{"compound": "Zn2SnSeS3", "space_group": "Cm", "method": "HSE06", "volume per atom [Å^3/atom]": 23.4}
{"compound": "hexagonal CrRb₂F₆", "space_group": "P6₃mc", "method": "r2SCAN+rVV10", "remark": "the magnetic order is undecided", "maximum local magnetic moment [μB]": 1.61, "saturation magnetisation μ_0M_s [T]": 0.17, "energy by which FM order is favored over the best competing order [meV per magnetic atom]": 0.0}
{"compound": "TiSbI3Cl4", "space_group": "R-3", "method": "r2SCAN+D4", "magnetic moment per atom [μB/atom]": 0.00}
{"compound": "triclinic Mn₄NF₅", "space_group": "P1̄", "method": "r2SCAN+U", "maximum local magnetic moment [μB]": 4.18, "saturation magnetisation μ_0M_s [T]": 0.00, "energy by which FM order is favored over the best competing order [meV per magnetic atom]": -102}
{"compound": "quadruple perovskite Mn₄Cu₃CaO₁₂", "method": "PBE", "maximum local magnetic moment [μB]": 2.25, "saturation magnetisation μ_0M_s [T]": 0.55, "energy by which FM order is favored over the best competing order [meV per magnetic atom]": 23}
{"compound": "cubic InLu₃C", "space_group": "Pm3̄m", "method": "r²SCAN", "G [GPa]": 81.5, "Young's modulus of elasticity [GPa]": 190}
{"compound": "orthorhombic MnDyC₂", "space_group": "Amm2", "system": "double counting: fixed, kelvin: 600", "method": "PBEsol+DMFT at 600 K with a fixed double counting, paramagnetic", "remark": "4f levels left out; 4f moments left out", "paramagnetic DMFT band gap [eV]": 0.0, "long-time μ_loc (DMFT) [μB]": 1.8, "instantaneous local moment from dynamical mean-field theory [μB]": 2.52}
{"compound": "Sc2PdHgSn2", "space_group": "R3m", "method": "HSE06", "magnetic moment per atom [μB/atom]": 0.00}
{"compound": "monoclinic Cs₃BO₃ (cesium orthoborate)", "space_group": "Cc", "system": "no spin", "method": "PBE", "volume per atom [Å^3/atom]": 26.3}
{"compound": "orthorhombic MnO₂ (manganese dioxide)", "space_group": "Pbca", "method": "r2SCAN+U, at 300 K with vibrations", "mean atomic volume at T = 300 K including lattice vibrations from r2SCAN with a Hubbard U correction [Å^3/atom]": 9.73, "experiment": "MnO2 (P42/mnm): volume 9.25 Å³/atom (diffraction)"}
{"compound": "orthorhombic Cr₂O₅ (dichromium pentoxide)", "space_group": "Pmmn", "system": "bands: r2scan", "method": "r²SCAN", "frontier d-band width W [eV]": 1.67, "largest hopping integral in the frontier d bands [eV]": 0.487, "electronic dimensionality from the connectivity of the dominant hopping integrals": 0.00, "energy spread of the frontier d-orbital levels [eV]": 0.00}
{"compound": "cubic ReSrO₃", "space_group": "Pm3̄m", "method": "r2SCAN linear response, mean field", "mean-field Néel temperature T_N from linear-response theory [K]": 1511}
{"compound": "hexagonal cesium cadmium bromide", "method": "r2SCAN+rVV10, from the elastic constants", "vL (polycrystal) [km/s]": 2.30, "transverse elastic wave velocity vt of the polycrystalline material [km/s]": 1.09, "ΘD (elastic) [K]": 104}
{"compound": "cubic Sn₄Pd₃Zr₄", "space_group": "P4̄3m", "method": "r²SCAN", "formation energy [eV atom⁻¹]": -0.70}
{"compound": "orthorhombic Pt₃MnO₆", "space_group": "Cmmm", "method": "r²SCAN", "theoretical energy band gap [eV]": 0.51}
{"compound": "CaAgBr3", "space_group": "R-3m", "method": "optB86b-vdW", "mass per unit volume [g/cc]": 4.26, "energy relative to competing phases [meV per atom]": 21}
{"compound": "trigonal Gd₂NH₃", "space_group": "P3̄m1", "method": "r²SCAN", "volume per atom [Å^3/atom]": 10.9}
{"compound": "brizziite (sodium antimonate)", "method": "an optimally tuned hybrid (PBE-based, with a spin-orbit correction)", "theoretical energy difference ΔEg between the smallest direct and fundamental band gaps using the optimally tuned (OT) hybrid [eV]": 0.14}
{"compound": "NaBeAs", "space_group": "P63/mmc", "method": "r²SCAN", "mass per unit volume [g/cc]": 3.17, "energy relative to competing phases [meV per atom]": -112, "cohesive energy per atom [eV atom⁻¹]": 3.12, "experiment": "density 3.16 g/cm³ (Ni2In type, directly measured density)"}
{"compound": "NbCoRuBe", "space_group": "F-43m", "method": "r²SCAN", "volume per atom [Å^3/atom]": 12.6}
{"compound": "Ca3Ta2O8", "space_group": "P1", "method": "an optimally tuned hybrid (PBE-based, with a spin-orbit correction)", "theoretical energy difference ΔEg between the smallest direct and fundamental band gaps using the optimally tuned (OT) hybrid [eV]": 0.02}
{"compound": "rhombohedral ScDyS₃", "space_group": "R32", "method": "r2SCAN+rVV10", "volume per atom [Å^3/atom]": 23.0}
{"compound": "tetragonal MnCaSi", "space_group": "I4/mmm", "method": "r²SCAN", "volume per atom [Å^3/atom]": 20.4, "experiment": "MnCaSi (P4/nmm): volume 20.82 Å³/atom (diffraction)"}
{"compound": "trigonal CrMn₃RbO₈", "space_group": "P3̄m1", "method": "r2SCAN+rVV10", "bulk modulus [GPa]": 59}
{"compound": "hexagonal Co₃HfSi₂", "space_group": "P6/mmm", "method": "r²SCAN", "volume per atom [Å^3/atom]": 12.4}
{"compound": "tetragonal Ga₂Ru₂La", "space_group": "I4/mmm", "method": "r²SCAN", "theoretical energy band gap [eV]": 0.00}
{"compound": "monoclinic Mo₃WTa₂P₂", "space_group": "C2", "method": "PBEsol", "volume per atom [Å^3/atom]": 14.8}
{"compound": "triclinic H₄P₂O₃", "space_group": "P1", "method": "r2SCAN+D4", "mass per unit volume [g/cc]": 1.76, "energy relative to competing phases [meV per atom]": 90}
{"compound": "chalcostibite copper antimony disulfide", "space_group": "Pnma", "method": "r²SCAN", "mass per unit volume [g/cc]": 4.93, "cohesive energy per atom [eV atom⁻¹]": 3.41, "experiment": "density 4.95 g/cm³ (chalcostibite, natural mineral)"}
{"compound": "orthorhombic MnGeTe₂", "space_group": "Pmn2₁", "method": "r2SCAN+rVV10", "volume per atom [Å^3/atom]": 28.7}
{"compound": "trigonal V₁₆Ta₅Zr₃", "space_group": "P3m1", "method": "r²SCAN", "mass per unit volume [g/cc]": 8.92, "energy relative to competing phases [meV per atom]": 33, "cohesive energy per atom [eV atom⁻¹]": 5.54, "DOS at EF [per eV per atom]": 1.08}
{"compound": "cubic TaCrBa₂O₆", "space_group": "Fm3̄m", "method": "r2SCAN+U", "mass per unit volume [g/cc]": 7.66, "energy relative to competing phases [meV per atom]": -69}